Simulation summary

1. orthorhombic perovskite OsNaO3: DFT-LDA second-order elastic constant C33 266 GPa, second-order elastic constant C44 65.6 GPa, second-order elastic constant C66 73.8 GPa
2. fluorite CdF2: PBE0 second-order elastic constant C33 183 GPa, second-order elastic constant C44 20.2 GPa, second-order elastic constant C66 20.2 GPa [experiment: C44 21.8 GPa]
3. skutterudite Os4CeP12: revPBE second-order elastic constant C33 332 GPa, second-order elastic constant C44 116 GPa, second-order elastic constant C66 116 GPa
4. Be2C (Fm-3m): revPBE second-order elastic constant C33 558 GPa, second-order elastic constant C44 195 GPa, second-order elastic constant C66 195 GPa
5. cubic perovskite SrGeO3: revTPSS second-order elastic constant C33 324 GPa, second-order elastic constant C44 149 GPa, second-order elastic constant C66 149 GPa
6. TbB4 (P4/mbm): revPBE+D3 second-order elastic constant C33 456 GPa, second-order elastic constant C44 124 GPa, second-order elastic constant C66 137 GPa
7. A-La2O3: GGA-PBEsol second-order elastic constant C33 133 GPa, second-order elastic constant C44 64.3 GPa, second-order elastic constant C66 42.7 GPa
8. zircon VGdO4: AM05 second-order elastic constant C33 303 GPa, second-order elastic constant C44 42.7 GPa, second-order elastic constant C66 15.1 GPa
9. Rh3Nb (Pm-3m): PBE0 second-order elastic constant C33 479 GPa, second-order elastic constant C44 203 GPa, second-order elastic constant C66 203 GPa
10. fluorite-type SrCl2 (Fm-3m): r²SCAN+D3 second-order elastic constant C33 76.7 GPa, second-order elastic constant C44 10.4 GPa, second-order elastic constant C66 10.4 GPa [experiment: C44 9.72 GPa]
11. sillenite Bi12GeO20: r²SCAN0 second-order elastic constant C33 137 GPa, second-order elastic constant C44 23.7 GPa, second-order elastic constant C66 23.7 GPa [experiment: C44 25.5 GPa (single crystal, constant electric field)]
12. trigonal NbLiO3: r²SCAN0 second-order elastic constant C33 260 GPa, second-order elastic constant C44 65.4 GPa, second-order elastic constant C66 79.2 GPa [experiment: C33 245 GPa (single crystal, constant field), C44 60.1 GPa (trigonal, single crystal, 293 K, ultrasonic), C66 75 GPa (single crystal)]
13. alpha-B6O: revPBE second-order elastic constant C33 449 GPa, second-order elastic constant C44 176 GPa, second-order elastic constant C66 226 GPa
14. α-Al2O3 (R-3c): r²SCAN+D3 second-order elastic constant C33 511 GPa, second-order elastic constant C44 155 GPa, second-order elastic constant C66 171 GPa [experiment: C33 498 GPa (trigonal (-3m), single crystal), C44 147 GPa (trigonal, single crystal, 298 K, adiabatic), C66 167 GPa (trigonal, single crystal)]
15. half-Heusler HfNiSn (F-43m): r²SCAN+D4 second-order elastic constant C33 270 GPa, second-order elastic constant C44 82.3 GPa, second-order elastic constant C66 82.3 GPa
16. α-As2Te3: r²SCAN+rVV10 second-order elastic constant C33 43.2 GPa, second-order elastic constant C44 35.7 GPa, second-order elastic constant C66 10.5 GPa
17. diaspore (AlO2H) (Pnma): GGA-PBE second-order elastic constant C33 241 GPa, second-order elastic constant C44 90.3 GPa, second-order elastic constant C66 118 GPa
18. helvine (Mn4Be3Si3O12S): vdW-DF2 second-order elastic constant C33 155 GPa, second-order elastic constant C44 52.6 GPa, second-order elastic constant C66 52.6 GPa
19. Be (P6_3/mmc): optB86b-vdW second-order elastic constant C33 381 GPa, second-order elastic constant C44 166 GPa, second-order elastic constant C66 141 GPa [experiment: C33 336.4 GPa (hcp, single crystal, 298 K), C44 163 GPa (hcp, 298 K), C66 132.8 GPa (hcp, 300 K)]
20. galenobismutite (Bi2PbS4): PBE0 (remark: it relaxed far from the starting structure) second-order elastic constant C33 74.7 GPa, second-order elastic constant C44 28.6 GPa, second-order elastic constant C66 10.5 GPa
21. BaV2O6·H2O (P2_12_12_1): r²SCANh second-order elastic constant C33 33.3 GPa, second-order elastic constant C44 15.5 GPa, second-order elastic constant C66 27.9 GPa
22. chalcopyrite CuGaTe2 (I-42d): MS2 second-order elastic constant C33 80.5 GPa, second-order elastic constant C44 36.8 GPa, second-order elastic constant C66 37.0 GPa
23. wurtzite BeO: r²SCANh second-order elastic constant C33 510 GPa, second-order elastic constant C44 152 GPa, second-order elastic constant C66 171 GPa [experiment: C33 491.6 GPa (bromellite, single crystal), C44 147.7 GPa (bromellite, single crystal), C66 152 GPa (single crystal)]
24. PbF2 (Fm-3m): RPBE second-order elastic constant C33 92.7 GPa, second-order elastic constant C44 17.2 GPa, second-order elastic constant C66 17.2 GPa [experiment: C44 24.54 GPa (cubic, single crystal, 300 K)]